Computed values

Q: What does DFT (PBEsol) give for YLuO3 in P3m1?
A: The mean atomic volume is 13 Å3/atom.

Q: What does PET-OMat-S (machine-learned potential) give for RuCoNiSi<sub>6</sub> in No. 156 (+1% biaxial strain in the (10-10) plane)?
A: The mean atomic volume is 14 Å3/atom.

Q: What does DFT (r2SCAN) give for ZnAlGaSe<sub>4</sub> in No. 82?
A: The mean atomic volume is 24 Å3/atom.

Task: estimate the DFT (r2SCAN) result for Mg3SeTe2 in P3m1.
Answer: mean atomic volume 31 Å3/atom

Task: estimate the DFT (PBEsol) result for TiSi<sub>3</sub>O<sub>8</sub> in No. 160.
Answer: mean atomic volume 19 Å3/atom

Q: What does rigid-ion Morse (force field) give for gamma-Co<sub>2</sub>SiO<sub>4</sub> (+3% biaxial strain in the (001) plane)?
A: The mean atomic volume is 10 Å3/atom.
As measured, unstrained Co2SiO4 (Pnma) has a volume of 10.51 Å³/atom (2 K, diffraction).

Task: estimate the DFT (PBEsol) result for BeZn3O4 in P3m1.
Answer: mean atomic volume 11 Å3/atom

Task: estimate the PET-OMat-S (machine-learned potential) result for Pb<sub>2</sub>ZrNbO<sub>6</sub> in No. 123.
Answer: mean atomic volume 14 Å3/atom